* ordered In0.5Ga0.5(110) in Pm-3m, slab thickness = 10.0 Å: LDA (VWN) calculated band-gap energy 0.0 eV
* Ba2S3 in I4_1md: HSE calculated band-gap energy 2.7 eV
* ordered W0.5Mo0.5O3 in Pmn2_1: rev-vdW-DF2 calculated band-gap energy 1.2 eV
* B2O3 in R-3c, 2D slab, 2 layers thick: r2SCAN+rVV10 calculated band-gap energy 5.8 eV [experiment: bulk B2O3 (phase not stated): band gap = 9.0 eV]
* BaCaPt3O8 in R3m: HSE calculated band-gap energy 2.3 eV
* ScAlN2 in P4/mmm, (110) surface, 6.4 Å film: HSEsol calculated band-gap energy 2.3 eV
* Hg3SeTe2(11-20) in P3m1, slab thickness = 4.5 Å: GGA-PBE calculated band-gap energy 1.4 eV
* zinc-blende GaAs in F-43m, (110) surface, 8.0 Å film: SCAN calculated band-gap energy 1.2 eV [experiment: bulk GaAs (F-43m): band gap = 1.43 eV (bulk)]
* rock salt CZr(001) in Fm-3m, slab thickness = 7.1 Å: WC calculated band-gap energy 0.0 eV
* PbSnO2 in P21/m, sheet, 2 layers: HSE06@PBE calculated band-gap energy 2.0 eV
* NaCl-type BaS(110), slab thickness = 6.7 Å: revPBE+D3 calculated band-gap energy 1.2 eV [experiment: bulk BaS (NaCl type, Fm-3m): band gap = 3.81 eV (single crystal, 2 K, indirect, X conduction band to Γ valence band)]
* hexagonal La2O2S(11-20), slab thickness = 8.0 Å: GGA-PBEsol calculated band-gap energy 2.5 eV
* Al2O3 in R-3: GGA-PBEsol calculated band-gap energy 5.5 eV [experiment: Al2O3 (phase not stated): band gap = 8.7 eV]
* ordered PdTe0.5Se1.5(100) in P2_1, slab thickness = 6.1 Å: GGA-PBE calculated band-gap energy 0.7 eV
* ordered Ti0.5Zr0.5O2 in P2_1/c: LAK calculated band-gap energy 2.6 eV [experiment: Ti0.5Zr0.5O2 (alloy, Pbcn): band gap = 3.65 eV (diffuse reflectance at room temperature)]
* NSc, (001)-oriented slab, approximately 9 Å thick, with In on the outermost Sc sites: TPSS calculated band-gap energy 0.4 eV
* WZ AlAs(11-20), slab thickness = 10.0 Å: HSE calculated band-gap energy 2.2 eV [experiment: bulk AlAs (F-43m): band gap = 2.17 eV (298 K)]
* AlTh2(101) in I4/mcm, slab thickness = 6.7 Å: r2SCAN+SOC calculated band-gap energy 0.0 eV [experiment: bulk AlTh2 (C16 (Al2Cu type), I4/mcm): band gap = 0 eV (a metal, no gap)]
* Ge2SnTe3(010) in Cm, slab thickness = 8.6 Å: HSE06@PBE calculated band-gap energy 1.0 eV
* Mg2Si in Fm-3m: r²SCAN calculated band-gap energy 0.4 eV [experiment: band gap = 0.77 eV (extrapolated to 0 K)]
* ordered Ba0.5Ca0.5F2(11-20) in R-3m, slab thickness = 4.1 Å: PBE0@PBE calculated band-gap energy 8.4 eV
* alpha-OPb: WC calculated band-gap energy 1.2 eV [experiment: band gap = 1.92 eV (α-OPb litharge, tetragonal)]
* Cd5S4Se in R3m, (11-20) surface, 8.3 Å film: GGA-PBEsol calculated band-gap energy 1.6 eV
* AlGaInP3(11-20) in P3m1, slab thickness = 8.0 Å: GGA-PBE calculated band-gap energy 1.4 eV
* ordered Na0.5Li0.5Ta0.75Nb0.25O3 in R3: DFT-LDA calculated band-gap energy 3.1 eV
* ordered In0.5Ga0.25Al0.25P(010) in Cm, slab thickness = 10.0 Å: GGA-PBE calculated band-gap energy 1.5 eV [experiment: bulk In0.5Ga0.25Al0.25P (alloy, F-43m): band gap = 2.25 eV (disordered alloy, at direct-indirect crossover composition)]
* ordered Cd0.5Zn0.5Se0.5S0.5 in I2_12_12_1: HSE06@PBE calculated band-gap energy 2.1 eV [experiment: Cd0.5Zn0.5Se0.5S0.5 (wurtzite, P63mc): band gap = 2.43 eV (film, 300 K, optical transmission)]
* GaAl2P3 in P3m1, (11-20) surface, 5.8 Å film: HSE06@PBE calculated band-gap energy 1.2 eV
* C2HfTa(11-20) in R-3m, slab thickness = 8.0 Å: GGA-PBE calculated band-gap energy 0.0 eV
* Au4Cu in C2/m, (001) surface, 5.8 Å film: GGA-PBE calculated band-gap energy 0.0 eV
* ordered VMo4Ge1.5Si1.5 in C2: DFT-LDA calculated band-gap energy 0.0 eV
* STe8(100) in C2, slab thickness = 3.7 Å: HSE06@PBE calculated band-gap energy 1.7 eV